Computed values

r2SCAN+rVV10 predicts that NbPdTe5 (space group Pnma) has an average QTAIM atomic volume of Pd of 18.3 Å3, an average QTAIM atomic volume of Nb of 14.7 Å3 and an average QTAIM atomic volume of Te of 32.0 Å3. r2SCAN meta-GGA gives tetragonal HgZnS₂ (space group I4̄2d, #122) an average QTAIM atomic volume of Hg of 24.5 Å3, an average QTAIM atomic volume of Zn of 13.3 Å3 and an average QTAIM atomic volume of S of 26.1 Å3. r2SCAN meta-GGA predicts that cubic Sc₂Ni₂₁B₆ (space group Fm3̄m, #225) has a minimum Ni–B interatomic distance of 2.06 Å, a first-neighbor distance r(Ni–Ni) of 2.40 Å and a minimum Sc–Ni interatomic distance of 2.45 Å. r2SCAN meta-GGA predicts that cubic BaPd₄Sn₁₂ (space group Im3̄, #204) has a plasma frequency of 3.11 eV, a √⟨v_F²⟩ of 4.60 ×10⁵ m/s and a figure of merit ρ_0λ of 26.2 ×10⁻¹⁶ Ω m². r2SCAN meta-GGA predicts that tetragonal Mg₃Ag₅ (space group P4/mmm, #123) has an imaginary part of the interband dielectric function at 0.5 eV of 89, an imaginary part of the interband dielectric function at 0.75 eV of 45, an imaginary part of the interband dielectric function at 1 eV of 15, an imaginary part of the interband dielectric function at 1.25 eV of 8.9, an imaginary part of the interband dielectric function at 1.5 eV of 6.8 and an imaginary part of the interband dielectric function at 2 eV of 4.9. r2SCAN meta-GGA predicts that tetragonal TbNi₄P₂ (space group P4₂/mnm, #136) has a mean atomic volume of 13 Å3/atom. r2SCAN meta-GGA predicts that hexagonal TiPtAl (space group P6₃/mmc, #194) has a mean atomic volume of 16 Å3/atom. r2SCAN meta-GGA gives orthorhombic ScRhSi₃ (space group Cmmm, #65) a plasma frequency of 4.06 eV, a √⟨v_F²⟩ of 5.20 ×10⁵ m/s, a figure of merit ρ_0λ of 17.0 ×10⁻¹⁶ Ω m², a lowest Drude plasma frequency of 2.66 eV, a highest plasma frequency ω_p in any direction of 4.64 eV and a ρλ product along the best axis of 13.1 ×10⁻¹⁶ Ω m². r2SCAN meta-GGA predicts that orthorhombic SmCoGa₂ (space group Cmmm, #65) has a net magnetic moment excluding 4f moments of 0.00 μB per formula unit. r2SCAN meta-GGA gives cubic TaFe₄Ga (space group F4̄3m, #216) a Fermi-level DOS including spin-orbit effects of 0.46 per eV per atom. r2SCAN meta-GGA gives hexagonal Co₂ZrGa (space group P6₃/mmc, #194) a number of 4p electrons per gallium atom in filled states of 2.6 and an occupied Ga 4p band center relative to the Fermi level of -2.96 eV. r2SCAN+rVV10 predicts that triclinic Sr₂Te₂S₅ (space group P1̄, #2) has a principal EFG component V_zz at the Sr site of -2.14 ×10²¹ V/m², an asymmetry parameter of the electric field gradient at Sr of 0.74, a Sr NQCC (absolute value) of 15.8 MHz, a Sr NQR frequency ν_NQR (highest line) of 2.52 MHz, a principal EFG component V_zz at the Te site of -63.5 ×10²¹ V/m² and an asymmetry parameter of the electric field gradient at Te of 0.45. When BaSi2 (Pnma) is measured, the bulk modulus is 27.9 GPa. r2SCAN meta-GGA predicts that orthorhombic barium disilicide has a slope of E_g versus pressure of -64.0 meV/GPa, a theoretical change in band gap per unit volumetric strain of 2.16 eV, a theoretical derivative of the smallest direct gap with respect to ln V of 1.87 eV and a bulk modulus of 33.7 GPa. r2SCAN meta-GGA gives hexagonal Zr₅Zn₄ (space group P6₃/mcm, #193) a plasma frequency of 2.14 eV, a √⟨v_F²⟩ of 2.22 ×10⁵ m/s, a figure of merit ρ_0λ of 26.0 ×10⁻¹⁶ Ω m², a lowest Drude plasma frequency of 1.97 eV, a highest plasma frequency ω_p in any direction of 2.44 eV and a ρλ product along the best axis of 19.0 ×10⁻¹⁶ Ω m². r2SCAN meta-GGA gives cubic Li₂MgIr (space group P4̄3m, #215) a mean atomic volume of 15 Å3/atom. r2SCAN+rVV10 predicts that triclinic Mn₃GeS₇ (space group P1, #1) has an average QTAIM atomic volume of Mn of 11.1 Å3, an average QTAIM atomic volume of Ge of 12.7 Å3 and an average QTAIM atomic volume of S of 25.6 Å3. r2SCAN meta-GGA predicts that trigonal Y₃ScC₂Se₂ (space group P3m1, #156) has a CBM effective mass of 0.31 m_0. r2SCAN meta-GGA gives CaAgScS3 (space group Cmcm) an n-type DOS effective mass of 1.1 m_0, an effective density of states at the conduction band edge at 300 K of 2.8e+19 cm^-3, an energy separation to the next conduction band of 0.04 eV, a hole effective mass m_p* of 0.88 m_0, a m_h* (DOS) of 1.2 m_0 and an effective density of states for holes at T = 300 K of 3.2e+19 cm^-3. r2SCAN meta-GGA predicts that hexagonal CaNi₄Ga₆ (space group P6̄m2, #187) has a spectral width of the indefinite-permittivity range of 0.00 eV and an average interband contribution to Im(ε) in the 800–2500 nm range of 50. r2SCAN meta-GGA gives orthorhombic V₂Co₃Ir₃ (space group Pmmm, #47) a ρλ along the worst axis of 26.3 ×10⁻¹⁶ Ω m². r2SCAN meta-GGA predicts that ScMgAl2 (space group P4/mmm) has a Mg NQCC (absolute value) of 2.26 MHz, a Mg NQR frequency ν_NQR (highest line) of 0.678 MHz, a principal EFG component V_zz at the Al site of 1.82 ×10²¹ V/m², an asymmetry parameter of the electric field gradient at Al of 0.78, an Al NQCC (absolute value) of 6.45 MHz and an Al NQR frequency ν_NQR (highest line) of 1.77 MHz. r2SCAN+U+rVV10 predicts that orthorhombic Cs₂RbTiBr₆ (space group Pmmn, #59) has a ΔE_hull of 37 meV per atom and a density of 3.78 g cm⁻³. r2SCAN+rVV10 predicts that Ag5PTe2Se4 (space group Amm2) has an imaginary part of the interband dielectric function at 3 eV of 8.8 and an imaginary part of the interband dielectric function at 5 eV of 8.1. r2SCAN+rVV10 predicts that triclinic IrNb₄Se₁₀ (space group P1̄, #2) has a ρλ along the worst axis of 445 ×10⁻¹⁶ Ω m². r2SCAN meta-GGA predicts that tetragonal BaMgZn₂Al (space group I4̄m2, #119) has a reflectance dip wavelength of 690 nm and a reflectance R(λ_dip) of 54 %. r2SCAN meta-GGA predicts that tetragonal Pt₂ZnIn (space group P4/mmm, #123) has a plasma frequency of 6.49 eV, a √⟨v_F²⟩ of 9.26 ×10⁵ m/s, a figure of merit ρ_0λ of 12.3 ×10⁻¹⁶ Ω m², a lowest Drude plasma frequency of 5.84 eV, a highest plasma frequency ω_p in any direction of 7.62 eV and a ρλ product along the best axis of 10.2 ×10⁻¹⁶ Ω m². r2SCAN meta-GGA gives cubic NbMnRuSi (space group F4̄3m, #216) an imaginary part of the interband dielectric function at 0.5 eV of 0.32, an imaginary part of the interband dielectric function at 0.75 eV of 0.61, an imaginary part of the interband dielectric function at 1 eV of 0.82, an imaginary part of the interband dielectric function at 1.25 eV of 2.7, an imaginary part of the interband dielectric function at 1.5 eV of 12 and an imaginary part of the interband dielectric function at 2 eV of 32. HSE06 hybrid DFT predicts that tetragonal Tl₂MnCrBr₆ (space group I4/m, #87) has a theoretical VBM–CBM gap of 2.7 eV. r2SCAN meta-GGA gives KTP-type RbSnO(AsO₄) a number of 4p electrons per rubidium atom in filled states of 6.0, a DOS-weighted average of E − E_VBM over occupied Rb 4p states of -8.41 eV, a number of 5s electrons per tin atom in filled states of 0.7, a DOS-weighted average of E − E_VBM over occupied Sn 5s states of -6.76 eV, a number of 5p electrons per tin atom in filled states of 0.9 and a DOS-weighted average of E − E_VBM over occupied Sn 5p states of -4.09 eV. r2SCAN meta-GGA predicts that cubic HfFeRuSi (space group F4̄3m, #216) has a bulk elastic modulus of 235 GPa. r2SCAN meta-GGA predicts that MgAgZn3 (space group P21/m) has a stiffness coefficient c44 of 12.7 GPa, a stiffness coefficient c55 of 24.3 GPa, a stiffness coefficient c66 of 34.5 GPa, a stiffness coefficient c15 of -8.6 GPa, a stiffness coefficient c25 of -9.3 GPa and a stiffness coefficient c35 of 9.1 GPa. Experiment gives BiI (C2/m) an electron mass of 0.15 m_e (2.6e+18 carriers per cm³, in the basal plane, Shubnikov-de Haas cyclotron mass). r2SCAN+rVV10 gives beta-BiI (space group C2/m) a CBM effective mass of 0.22 m_0.